First-principles data

* In5P4Sb (I-4m2): GFN1-xTB (tight binding) mean atomic volume 27.9 Å³ per atom
* W3Si2 (P4/mbm): GGA-PBEsol mean atomic volume 14.2 Å³ per atom
* Cd5Se4Te (R3m): HSE mean atomic volume 30.2 Å³ per atom
* Ca2ScBiO6 (Fm-3m): GGA-PBEsol mean atomic volume 13.6 Å³ per atom
* CeCoNiAs2 (P4/nmm), -1.2% uniaxial strain along [110]: SevenNet-0 (machine-learned potential) mean atomic volume 16.3 Å³ per atom
* Al2Ga2N2PAs (Amm2), Amm2 order with 50% unlike pairs: r²SCAN mean atomic volume 15.6 Å³ per atom
* In2PAs (P-3m1): GFN1-xTB (tight binding) (remark: doubtful: it relaxed to a cell whose proportions differ from the given one's by over 8%) mean atomic volume 19.8 Å³ per atom
* Ta2WRu4Co (C2/m): vdW-DF3-opt1 mean atomic volume 14.4 Å³ per atom
* BaCaHgAs2 (Cmc21): GGA-PBEsol mean atomic volume 27.5 Å³ per atom
* Sc2NaAgTe4 (Ima2): HSE mean atomic volume 27.7 Å³ per atom
* Cu2Bi2O7 (C2/m): r²SCAN mean atomic volume 14.6 Å³ per atom
* C28H32CdO9 (C2): r²SCAN+D3(BJ) mean atomic volume 9.1 Å³ per atom; vs measured: volume = 9.73 Å³/atom (295 K, diffraction)
* BaRhSi (P213): r²SCAN mean atomic volume 24.4 Å³ per atom
* NiAg2Sn4 (C2/m): r²SCAN mean atomic volume 21.5 Å³ per atom
* Ta5Nb4 (I4/mmm): r²SCAN mean atomic volume 18.0 Å³ per atom
* Sn4Ge3Si3 (Imm2), -4.5% biaxial strain in the (001) plane: GGA-PBEsol mean atomic volume 25.1 Å³ per atom
* MgHg3S2Se2 (R3m), -1% biaxial strain in the (0001) plane: r²SCAN mean atomic volume 26.7 Å³ per atom
* Nb2WVS8 (Pmm2): r²SCAN+D3(BJ)-ATM mean atomic volume 18.9 Å³ per atom
* WCo2Al3 (P4/mmm): SevenNet-0 (machine-learned potential) (remark: doubtful: it relaxed to a cell whose proportions differ from the given one's by over 8%) mean atomic volume 13.0 Å³ per atom
* InPbSb (P63mc), -1.5% biaxial strain in the (0001) plane: GGA-PBEsol mean atomic volume 30.0 Å³ per atom
* Ba2UCuS6 (Fm-3m): SevenNet-l3i5 (machine-learned potential) mean atomic volume 24.7 Å³ per atom
* Ti4Mo3 (Cm), at 10 GPa: r²SCAN mean atomic volume 15.3 Å³ per atom
* WCo2Zn (P4/mmm), -1.6% biaxial strain in the (001) plane: rMS-RPBEl mean atomic volume 12.1 Å³ per atom
* CaNiO2 (P4/mmm), at 12 GPa: rigid-ion Morse (force field) (remark: doubtful: it relaxed to a cell whose proportions differ from the given one's by over 8%) mean atomic volume 11.1 Å³ per atom